First-principles data

Compound	Symmetry	Case	Theory	Remark	Computed E_g^dir [eV]	lab value
zinc-blende beryllium sulphide	F-43m, #216	-1.5% uniaxial strain along [001]	WC	-	5.542	-
γ-trisilicon tetranitride	-	at 1.5 GPa	HSE06@PBE	-	4.785	Si3N4 (c (cubic), Fd-3m) at ambient pressure: band gap 4.8 eV
ordered In0.75Al0.25N	Pm, #6	+1.5% biaxial strain in the (100) plane	PBE+D3	-	0.501	-
cubic perovskite strontium zirconium oxide	-	-	r²SCAN0	-	6.401	-
Pb4S2SeTe	Pmm2, #25	-	HSE06@PBE	doubtful: the step to a band edge, which was taken from another method's bands, may not hold here	0.682	-
CsCl-type CsBr	Pm-3m	at 1 GPa	HSE06@PBE	-	5.743	CsBr (CsCl type, Pm-3m) at ambient pressure: band gap 7.3 eV (mostly low-temperature values)
zinc(II) selenide	-	-	GW (G0W0@PBE)	-	2.264	band gap 2.7 eV (zincblende, 298 K)
yttrium orthoniobate	Cmmm, #65	at 3 GPa	HSE06@PBE	-	4.506	YNbO4 (C2/c) at ambient pressure: band gap 4.1 eV
demicheleite-(Br) (bismuth sulfide bromide)	Pnma, #62	-1.2% uniaxial strain along [001]	PBE+D4	-	1.989	BiSBr (Pnma): smallest direct gap 2.25 eV (nanostructure, optical absorption)
Mg3Ti2O7	Cmc21, #36	-	PBE0	-	5.263	-
ordered Si0.5Ge0.5O2	Cmmm, #65	-	HSE06@PBE	-	5.044	-
In4AlP2As3	C2, #5	-	HSE06+D3(BJ)	-	1.273	-
Ga2AlN3	P63mc	-	GW (G0W0@PBEsol)	-	3.865	Ga2AlN3 (alloy, P63mc): band gap 4.09 eV (film, photoluminescence peak)
Y2GaAlN4	Pmm2, #25	-	r2SCAN	-	1.601	-
InAlO3	R32, #155	-	LDA	-	2.690	-
KAlTi2O6	Amm2, #38	on the lattice of KAlZr2O6	r²SCAN0	-	5.666	-